| Crystal | Symmetry | Case | experiment | Method | Result |
|---|---|---|---|---|---|
| zinc-blende magnesium telluride | - | - | band gap 3.5 eV (quoted in the Experimental column of Table 1) | mBJ | calculated widest gap near the Fermi level 3.470 eV; calculated gap between filled and empty levels 3.470 eV |
| Li8TeS3 | Pm-3m, No. 221 | - | - | r2SCAN+D3(BJ) | calculated widest gap near the Fermi level 2.962 eV; calculated gap between filled and empty levels 2.962 eV |
| Cd2HgZn3Se6 | Cm, No. 8 | - | - | evGW0@r2SCAN | calculated widest gap near the Fermi level 1.369 eV; calculated gap between filled and empty levels 1.369 eV |
| KMg2Cd2As3 | R-3m, No. 166 | - | - | HSEsol | calculated widest gap near the Fermi level 0.780 eV; calculated gap between filled and empty levels 0.780 eV |
| stannite-type Cu2CdGeTe4 | - | palladium atom occupying a copper lattice site (Pd_Cu), on 1 of 8 sublattice sites | - | hybrid DFT (HSE06) | calculated widest gap near the Fermi level 0.355 eV; calculated gap between filled and empty levels 0.000 eV |
| Cd2ZnTe3 | Cc, No. 9 | silver atom occupying a cadmium lattice site (Ag_Cd) (site 1 of 2), on 1 of 12 sublattice sites | - | hybrid DFT (HSE06) | calculated widest gap near the Fermi level 1.578 eV; calculated gap between filled and empty levels 0.000 eV |
| Ga7AlP6As2 | Cmm2 | Si substituting for As, 1 in 4 | - | hybrid DFT (HSE06) | calculated widest gap near the Fermi level 1.319 eV; calculated gap between filled and empty levels 0.000 eV; largest spin moment on one atom 0.219 μB |
| YSc2AlO6 | R3, No. 146 | neutral scandium vacancy defect (Vac_Sc) (site 2 of 2), 40-atom supercell | - | HISS | calculated widest gap near the Fermi level 4.171 eV; calculated gap between filled and empty levels 2.631 eV; net spin moment of the cell 3 μB; largest spin moment on one atom 0.563 μB |
| SiC2N4 | Pn-3m | Pt substituting for Si, 1 in 8 | - | hybrid DFT (HSE06) | calculated widest gap near the Fermi level 2.997 eV; calculated gap between filled and empty levels 0.705 eV; net spin moment of the cell 4 μB; largest spin moment on one atom 1.832 μB |
| CsRb2Ag3Bi2 | R-3m | - | - | HSE12s | calculated widest gap near the Fermi level 1.464 eV; calculated gap between filled and empty levels 1.464 eV |
| In3Al2P3Sb2 | Cm, No. 8 | nitrogen atom occupying a phosphorus lattice site (N_P) (site 3 of 3), on 1 of 9 sublattice sites | - | GW (G₀W₀@HSE06) | calculated widest gap near the Fermi level 0.728 eV; calculated gap between filled and empty levels 0.728 eV |
| Sn3Ge4S3Te4 | Cm, No. 8 | arsenic atom occupying a tellurium lattice site (As_Te) (site 1 of 4), 8.33% As doping | - | hybrid DFT (HSE06) | calculated widest gap near the Fermi level 0.489 eV; calculated gap between filled and empty levels 0.000 eV |
| Mg2Cd3Zn3O8 | Pm | neutral Mg interstitial, 32-atom cell | - | DD-r2SCANH | calculated widest gap near the Fermi level 2.069 eV; calculated gap between filled and empty levels 2.069 eV |
| CsBeBr3 | C2/m, No. 12 | - | - | WC | calculated widest gap near the Fermi level 4.627 eV; calculated gap between filled and empty levels 4.627 eV |
| HfZrGe2O8 | Pm | - | - | rev-vdW-DF2 | calculated widest gap near the Fermi level 2.006 eV; calculated gap between filled and empty levels 2.006 eV |
| Mg3CdO4 | Cmmm | - | - | DD-RSH-CAM | calculated widest gap near the Fermi level 5.622 eV; calculated gap between filled and empty levels 5.622 eV |
| Be4SeTe3 | P-4m2, No. 115 | sulfur atom occupying a tellurium lattice site (S_Te) (site 1 of 2), on 1 of 24 sublattice sites | - | TPSSh | calculated widest gap near the Fermi level 2.537 eV; calculated gap between filled and empty levels 2.537 eV |
| Tl2SeBr6 | I4/m, No. 87 | neutral selenium vacancy defect (Vac_Se), 36-atom supercell | - | DFT (PBEsol) | calculated widest gap near the Fermi level 0.993 eV; calculated gap between filled and empty levels 0.993 eV |
| nickel tantalate (NiTa2O6) | P42/mnm, No. 136 | manganese atom occupying a tantalum lattice site (Mn_Ta), on 1 of 8 sublattice sites | - | r2SCAN-L | calculated widest gap near the Fermi level 1.266 eV; calculated gap between filled and empty levels 0.000 eV |
| LaBiO3 | R-3, No. 148 | - | - | HSE12 | calculated widest gap near the Fermi level 4.385 eV; calculated gap between filled and empty levels 4.385 eV |
| MgZn5SSe5 | Pm, No. 6 | iodine atom occupying a selenium lattice site (I_Se) (site 5 of 5), on 1 of 10 sublattice sites | - | EV93 | calculated widest gap near the Fermi level 2.050 eV; calculated gap between filled and empty levels 0.000 eV |
| MgCd2HgS4 | P3m1, No. 156 | neutral sulfur-on-mercury antisite (S_Hg), 32-atom supercell | - | hybrid DFT (HSE06) | calculated widest gap near the Fermi level 1.828 eV; calculated gap between filled and empty levels 1.828 eV |
| CdZnSeTe | I212121 | neutral Zn vacancy, 32-atom cell | - | DFT (LDA) | calculated widest gap near the Fermi level 0.562 eV; calculated gap between filled and empty levels 0.000 eV |
| strontium orthogermanate (Sr2GeO4) | I4/mmm, No. 139 | neutral strontium interstitial (Sr_i), 35-atom supercell | - | hybrid DFT (HSE06) | calculated widest gap near the Fermi level 2.752 eV; calculated gap between filled and empty levels 2.554 eV |